Calculated properties

Crystal; Space group; Functional; Volume [Å^3/atom]; expt.
MgAu8Sn2; Immm, no. 71; r²SCAN; 19.3; -
AgRhTe4; P2/m, no. 10; r²SCAN+rVV10; 26.2; -
SmPd2Ga; Pnma, no. 62; r²SCAN; 18.8; -
rhombohedral zinc orthogermanate; -; r²SCANh; 13.2; volume = 13.41 Å³/atom (diffraction)
Rh4GeSb3; Pm; r²SCAN; 17.8; -
LaOs4Ge6; I-42m; r²SCAN; 18.1; -
ScPd3Sn; Cmcm, no. 63; r²SCAN; 16.9; -
Ba3Ca2Au3; Cmcm, no. 63; r²SCAN; 35.0; -